GGA-PBE run on Na2FBr (space group Pmmn) finished: lattice parameter a = 3.681 angstrom, length of lattice vector b = 5.684 angstrom, lattice constant c = 7.748 angstrom, density = 2.968 g/cm³, average nearest-neighbour interatomic distance = 2.508 angstrom, distance from sodium to the closest atom in its first coordination shell = 2.340 angstrom
GGA-PBE run on ordered Ge0.2Si0.8 (space group R-3m) finished: lattice parameter a = 3.903 angstrom, lattice constant c = 47.76 angstrom, density = 2.925 g/cm³, average nearest-neighbour interatomic distance = 2.375 angstrom, distance from germanium to the closest atom in its first coordination shell = 2.401 angstrom, longest center-to-vertex distance in the Ge coordination polyhedron = 2.426 angstrom
GGA-PBE run on Si2CGe (space group P3m1), -3% biaxial strain in the (0001) plane finished: lattice parameter a = 3.368 angstrom, lattice constant c = 18.12 angstrom, density = 3.942 g/cm³, average nearest-neighbour interatomic distance = 2.055 angstrom, distance from germanium to the closest atom in its first coordination shell = 2.272 angstrom, longest center-to-vertex distance in the Ge coordination polyhedron = 2.405 angstrom
GGA-PBE run on ScPb2SbO6 (space group Imm2), -2.4% biaxial strain in the (100) plane finished: lattice parameter a = 5.868 angstrom, length of lattice vector b = 7.990 angstrom, lattice constant c = 5.748 angstrom, density = 8.344 g/cm³, average nearest-neighbour interatomic distance = 2.092 angstrom, distance from antimony to the closest atom in its first coordination shell = 1.967 angstrom
GGA-PBE run on Pt3Hg3Ga2 (space group Pm) finished: lattice parameter a = 5.087 angstrom, length of lattice vector b = 4.024 angstrom, lattice constant c = 8.238 angstrom, density = 13.14 g/cm³, average nearest-neighbour interatomic distance = 2.650 angstrom, lattice angle β of the conventional cell = 96.24 deg
GGA-PBE run on C54-TiSi2, +1.5% uniaxial strain along [100] finished: lattice parameter a = 4.881 angstrom, length of lattice vector b = 8.256 angstrom, lattice constant c = 8.553 angstrom, density = 4.010 g/cm³, average nearest-neighbour interatomic distance = 2.549 angstrom, distance from titanium to the closest atom in its first coordination shell = 2.564 angstrom [measured: TiSi2 (Fddd): a = 4.8, b = 8.268, c = 8.552 Å (diffraction, on the paper's own axes); unstrained TiSi2 (Fddd): density 4.13 g/cm³ (pycnometry)]
rev-vdW-DF2 run on WHfS2Te2 (space group P-6m2) finished: lattice parameter a = 3.522 angstrom, lattice constant c = 13.07 angstrom, density = 8.062 g/cm³, average nearest-neighbour interatomic distance = 2.651 angstrom, distance from hafnium to the closest atom in its first coordination shell = 2.566 angstrom, longest center-to-vertex distance in the Hf coordination polyhedron = 2.566 angstrom
GGA-PBEsol run on HfMoFe2Sb2 (space group R3m), +0.5% biaxial strain in the (0001) plane finished: lattice parameter a = 4.208 angstrom, lattice constant c = 20.25 angstrom, density = 10.10 g/cm³, average nearest-neighbour interatomic distance = 2.478 angstrom, distance from hafnium to the closest atom in its first coordination shell = 2.616 angstrom, longest center-to-vertex distance in the Hf coordination polyhedron = 2.976 angstrom
GGA-PBE run on rutile SnO2 (space group P42/mnm), +1.5% biaxial strain in the (001) plane finished: lattice parameter a = 4.893 angstrom, lattice constant c = 3.207 angstrom, density = 6.520 g/cm³, average nearest-neighbour interatomic distance = 2.087 angstrom, distance from oxygen to the closest atom in its first coordination shell = 2.087 angstrom, longest center-to-vertex distance in the O coordination polyhedron = 2.124 angstrom [measured: unstrained SnO2 (cassiterite, P42/mnm): a = 4.73, c = 3.18 Å, density 6.992 g/cm³ (299 K, X-ray diffraction)]
PBE+D3(BJ) run on BiTe (space group P-3m1), -1.5% biaxial strain in the (0001) plane finished: lattice parameter a = 4.351 angstrom, lattice constant c = 24.18 angstrom, density = 8.456 g/cm³, average nearest-neighbour interatomic distance = 3.085 angstrom, distance from tellurium to the closest atom in its first coordination shell = 3.057 angstrom, longest center-to-vertex distance in the Te coordination polyhedron = 3.233 angstrom [measured: unstrained BiTe (P-3m1): a = 6.47 Å (298 K); unstrained BiTe (tsumoite, hexagonal, P-3m1): density 8.16 g/cm³]
GGA-PBEsol run on La2OSe2 (space group P21/c), +1.6% biaxial strain in the (001) plane finished: lattice parameter a = 9.023 angstrom, length of lattice vector b = 7.513 angstrom, lattice constant c = 7.270 angstrom, density = 6.176 g/cm³, average nearest-neighbour interatomic distance = 2.635 angstrom, distance from lanthanum to the closest atom in its first coordination shell = 2.393 angstrom
GGA-PBE run on TaWCSi (space group R3m), -2% biaxial strain in the (0001) plane finished: lattice parameter a = 3.044 angstrom, lattice constant c = 20.11 angstrom, density = 12.50 g/cm³, average nearest-neighbour interatomic distance = 2.279 angstrom, distance from carbon to the closest atom in its first coordination shell = 2.104 angstrom, longest center-to-vertex distance in the C coordination polyhedron = 2.171 angstrom
PBE+D3(BJ) run on ordered ReS1.25Se0.75 (space group Pm) finished: lattice parameter a = 5.750 angstrom, length of lattice vector b = 3.052 angstrom, lattice constant c = 12.52 angstrom, density = 8.630 g/cm³, average nearest-neighbour interatomic distance = 2.418 angstrom, lattice angle β of the conventional cell = 90.85 deg
GGA-PBE run on Sr2GaTaO6 (space group I4/m), -1% biaxial strain in the (001) plane finished: lattice parameter a = 5.563 angstrom, lattice constant c = 8.102 angstrom, density = 6.913 g/cm³, average nearest-neighbour interatomic distance = 2.119 angstrom, distance from oxygen to the closest atom in its first coordination shell = 1.985 angstrom, longest center-to-vertex distance in the O coordination polyhedron = 2.047 angstrom [measured: unstrained Sr2GaTaO6 (I4/m): a = 5.575, c = 7.895 Å (298 K, diffraction)]
rev-vdW-DF2 run on GeScSbTe4 (space group R3m), +1.6% biaxial strain in the (0001) plane finished: lattice parameter a = 4.253 angstrom, lattice constant c = 40.82 angstrom, density = 5.840 g/cm³, average nearest-neighbour interatomic distance = 2.928 angstrom, distance from tellurium to the closest atom in its first coordination shell = 2.854 angstrom, longest center-to-vertex distance in the Te coordination polyhedron = 3.313 angstrom
GGA-PBEsol run on VNbO4 (space group Cmmm) finished: lattice parameter a = 6.572 angstrom, length of lattice vector b = 6.661 angstrom, lattice constant c = 2.962 angstrom, density = 5.324 g/cm³, average nearest-neighbour interatomic distance = 1.979 angstrom, distance from niobium to the closest atom in its first coordination shell = 1.987 angstrom
GGA-PBEsol run on MgAgAs-type TiPtGe finished: lattice parameter a = 5.920 angstrom, density = 10.10 g/cm³, average nearest-neighbour interatomic distance = 2.563 angstrom, distance from platinum to the closest atom in its first coordination shell = 2.563 angstrom, longest center-to-vertex distance in the Pt coordination polyhedron = 2.563 angstrom [measured: a = 5.935 Å (powder, diffraction)]
GGA-PBEsol run on Cs2AuBiBr6 (space group P4/mmm), at 2 GPa finished: lattice parameter a = 5.493 angstrom, lattice constant c = 11.10 angstrom, density = 5.705 g/cm³, average nearest-neighbour interatomic distance = 2.929 angstrom, distance from gold to the closest atom in its first coordination shell = 2.747 angstrom, longest center-to-vertex distance in the Au coordination polyhedron = 2.748 angstrom
r²SCAN run on Ta2NbVO10 (space group Pm), -1% biaxial strain in the (100) plane finished: lattice parameter a = 3.951 angstrom, length of lattice vector b = 3.742 angstrom, lattice constant c = 12.57 angstrom, density = 5.947 g/cm³, average nearest-neighbour interatomic distance = 1.822 angstrom, distance from vanadium to the closest atom in its first coordination shell = 1.599 angstrom
GGA-PBE run on ordered LiTa0.5Nb0.5O3 (space group R3), at 10 GPa finished: lattice parameter a = 5.135 angstrom, lattice constant c = 13.66 angstrom, density = 6.130 g/cm³, average nearest-neighbour interatomic distance = 1.923 angstrom, distance from niobium to the closest atom in its first coordination shell = 1.888 angstrom, longest center-to-vertex distance in the Nb coordination polyhedron = 2.110 angstrom
GGA-PBE run on thortveitite-type In2Ge2O7 (space group C2/m) finished: lattice parameter a = 6.740 angstrom, length of lattice vector b = 8.987 angstrom, lattice constant c = 5.026 angstrom, density = 5.438 g/cm³, average nearest-neighbour interatomic distance = 1.848 angstrom, lattice angle β of the conventional cell = 102.4 deg [measured: a = 6.647, b = 8.773, c = 4.918 Å (300 K, X-ray diffraction, on the paper's own axes)]
GGA-PBEsol run on Ti2CN (space group Pmmn), -0.8% uniaxial strain along [100] finished: lattice parameter a = 2.980 angstrom, length of lattice vector b = 4.250 angstrom, lattice constant c = 6.035 angstrom, density = 5.291 g/cm³, average nearest-neighbour interatomic distance = 2.111 angstrom, distance from nitrogen to the closest atom in its first coordination shell = 2.123 angstrom
r²SCAN run on ordered Si0.25Ge1.75Mo (space group Pm), +1.5% biaxial strain in the (001) plane finished: lattice parameter a = 6.415 angstrom, length of lattice vector b = 3.491 angstrom, lattice constant c = 8.504 angstrom, density = 8.024 g/cm³, average nearest-neighbour interatomic distance = 2.596 angstrom, distance from molybdenum to the closest atom in its first coordination shell = 2.543 angstrom
DFT-LDA run on ordered In0.5Ga0.5P0.5As0.5 (space group R3m), -2.4% biaxial strain in the (0001) plane finished: lattice parameter a = 3.938 angstrom, lattice constant c = 20.23 angstrom, density = 5.325 g/cm³, average nearest-neighbour interatomic distance = 2.426 angstrom, distance from indium to the closest atom in its first coordination shell = 2.516 angstrom, longest center-to-vertex distance in the In coordination polyhedron = 2.521 angstrom